First-principles data

The W_Ta defect in M'-YTaO4 (substituted fraction x = 1/4) was studied in PBEsol, where its computed widest gap near the Fermi level equals 3.117 eV and its computed gap between filled and empty levels equals 0.165 eV. Experiment gives YTaO4 (P2/c) an optical gap of 5.1 eV (at an unstated temperature, from absorption and luminescence, on a powder).
Within PBE+D3(BJ), a sheet of Ga2SeS (P3m1) (2 layers) is found to have a cleavage energy of 0.32 J/m2.
A (110) slab of ordered Zr0.5Ti0.5O2 (C2/m) (7.4 Å slab) was studied in PBEsol, where its electron affinity equals 3.85 eV.
The (100) surface of InGaAlSb3 (Imm2) (8.9 Å film) was studied in PBEsol, where its computed band gap equals 0.60 eV.
A (11-20) slab of SnSi2Ge3 (P3m1) (H-capped slab of thickness 4.1 Å) was studied in PBE, where its ionization potential equals 5.02 eV.
Within PBEsol, a (100) slab of ZnSO4 (I-4) (5.0 Å slab) (remark: doubtful: it includes the strain energy of another functional's geometry) is found to have a surface energy of 0.37 J/m2.
Within LDA, a (010) slab of IrAl3 (C2/m) (4.4 Å slab) is found to have a work function of 4.42 eV.
Within PET-OMat-S+D3(BJ) (machine-learned potential), the Pb_Ga defect (site 2 of 4) in Ga4TeSe2S (P3m1) (substituted fraction x = 1/16) is found to have a substitution energy of 1.38 eV.
Mn substituting for Fe in FeCo3Ni3Ge (P4mm) (1 in 4) was studied in PBEsol, where its lattice constant a equals 3.512 Å, its lattice constant c equals 6.955 Å, its mean distance from the doped site to its 12 nearest neighbours equals 2.462 Å and its change in volume per atom equals -0.177 %.
Within PBE, the V_O^× defect (4-fold site) in Hf3NbO8 (I-42m) (24-atom simulation cell) (remark: doubtful) is found to have a density of states within about 0.4 eV of the Fermi level of 0.325 states/eV per atom.
A neutral W-on-Ta antisite in a sheet of TaWS4 (36-atom cell, from the pure elements) was studied in LDA, where its formation energy equals 0.51 eV.
Within PBEsol, Ti2TaNbO8 (C222) (remark: doubtful: it includes the strain energy of another functional's geometry) is found to have an energy of mixing from TiTaO4 and TiNbO4 in the I-4m2 structure of -1.993 meV/atom.
ordered Cd0.8Zn0.2S (Cm) was studied in HSE06@PBE, where its computed band gap equals 2.21 eV.
A (010) slab of Pt2GeCO2 (Pc) (16.2 Å slab) was studied in PBEsol, where its surface energy equals 1.01 J/m2.
Within HSE06@PBE, a (010) slab of HfO2 (P21212) (7.7 Å slab) is found to have an ionization potential of 5.00 eV.
A (010) slab of In2AlPSb2 (Cm) (6.6 Å slab) was studied in PBE+D3(BJ), where its electron affinity equals 4.63 eV.
ordered W0.5Mo0.5O2 (Cm) was studied in CHGNet 0.3.0+D3(BJ) (machine-learned potential), where its volume equals 12.5 Å³/atom.
In3GaSe2S2 (P3m1) was studied in PET-OMat-S+D3(BJ) (machine-learned potential), where its bulk modulus equals 30 GPa.
HfTiMo2Si4 (Pmm2) was studied in PET-OMAD-S (machine-learned potential), where its bulk modulus equals 152 GPa.
Within r2SCAN, CuPt-type GaAs0.5Sb0.5 is found to have a volume of 25.8 Å³/atom.
Ti2NbCN2 (P3m1) was studied in r2SCAN, where its density of states within about 0.4 eV of the Fermi level equals 0.385 states/eV per atom.
The (11-20) surface of Mg2SSe (P3m1) (10.4 Å film) was studied in HSE06@PBE, where its ionization potential equals 6.94 eV.
Within PBE, Zn2SnSiO6 (R3) is found to have a computed widest gap near the Fermi level of 2.173 eV and a computed gap between filled and empty levels of 2.173 eV.
A (11-20) slab of norsethite BaMgC2O6 (R-3m) (10.2 Å slab) was studied in HSE06@PBE, where its electron affinity equals 2.04 eV.
Cu3In2AlO6 (C2/m) was studied in SevenNet-0 (machine-learned potential), where its bulk modulus equals 135 GPa.
Within HSE06@PBE, a two-dimensional structure of BiSbSeTe2 (C2/m) (2 ML) is found to have an ionization potential of 4.97 eV.
The V_C^× defect (next to 3 Hf, 1 Nb and 2 Ta) in Hf2TaNbC4 (P2/m) (32-atom simulation cell, with respect to the elemental phases) was studied in SevenNet-0 (machine-learned potential), where its formation energy equals 1.23 eV.
TaNbO5 (P2/m) was studied in TPSS, where its computed band gap equals 2.83 eV.
Within LDA+SOC, a (110) thin film of W (approximately 9 Å thick, with Mo on the outermost W sites) is found to have a density of states within about 0.2 eV of the Fermi level of 0.897 states/eV per atom.
The Al_Ge defect (next to 4 Ge) in Ge2Si (Imma) (substituted fraction x = 1/20) was studied in PBEsol (remark: doubtful), where its substitution energy equals 0.56 eV.
Within r2SCAN, the Ta_Zr defect in ordered Hf0.75Zr0.25N (P4/mmm) (substituted fraction x = 1/4) is found to have a lattice constant a of 3.195 Å, a lattice constant c of 9.040 Å, a mean distance from the doped site to its 6 nearest neighbours of 2.240 Å and a change in volume per atom of -0.815 %.
Within mBJ, BaCaHf2O6 (I-42m) (remark: doubtful) is found to have a hole mass (harmonic mean over directions) of 1.753 m_e.